At the DFT (r2SCAN) level, GaAcN₂ [P2₁/c] shows a calculated minimum vertical gap between the valence and conduction bands of 2.45 eV.
According to hybrid DFT (HSE06), K₂SnSi₃O₉·H₂O [P2₁/c] has a calculated minimum vertical gap between the valence and conduction bands of 6.02 eV.
At the hybrid DFT (HSE06) level, AlCuSi₂P₄ [Pc] shows a calculated minimum vertical gap between the valence and conduction bands of 1.95 eV, a ρ_calc of 3.03 g/cc and a decomposition energy ΔE_d (compound minus competing phases) of 9 meV atom⁻¹.
At the hybrid DFT (HSE06) level, Ti₃Po₂O₁₀ [Pbcn] shows a calculated minimum vertical gap between the valence and conduction bands of 3.76 eV, a calculated electronic band gap E_g with SOC included of 2.84 eV, a ρ_calc of 6.93 g/cc and a decomposition energy ΔE_d (compound minus competing phases) of 23 meV atom⁻¹.
According to r2SCANh, TaCaNF₄ [C2/c] has a calculated minimum vertical gap between the valence and conduction bands of 2.89 eV and a ρ_calc of 4.93 g/cc.
At the hybrid DFT (HSE06) level, orthorhombic ScLaO₃ shows a calculated minimum vertical gap between the valence and conduction bands of 5.85 eV and a calculated electronic band gap E_g with SOC included of 5.82 eV. In experiments on it, the band gap is 6.0 eV (onset of optical conductivity).
At the hybrid DFT (HSE06) level, NiZrB₂O₆ [R-3] shows a calculated minimum vertical gap between the valence and conduction bands of 5.18 eV.
According to r2SCAN+rVV10, BaGe₂TeSe₄ [I4₁22] has a calculated minimum vertical gap between the valence and conduction bands of 1.08 eV.
According to hybrid DFT (HSE06), CaAgBi [P63mc] has a calculated minimum vertical gap between the valence and conduction bands of 0.17 eV.
At the hybrid DFT (HSE06) level, CdP₂ [Pna2₁] shows a calculated minimum vertical gap between the valence and conduction bands of 2.46 eV. Experiment gives CdP2 (P43212) a band gap of 2.02 eV (single crystal, 293 K).
According to hybrid DFT (HSE06), Mo₃Ga₄Mn₂BeMgO₁₆ [P3m1] has a calculated minimum vertical gap between the valence and conduction bands of 2.29 eV, a calculated electronic band gap E_g with SOC included of 2.23 eV, a ρ_calc of 5.58 g/cc and a decomposition energy ΔE_d (compound minus competing phases) of 32 meV atom⁻¹.
According to r2SCAN+U, MoVO₅ [P4/n] has a calculated minimum vertical gap between the valence and conduction bands of 1.86 eV. In the lab, it shows an optical gap of 0.9 eV (direct allowed plot, lower of two edges, photoacoustic spectroscopy).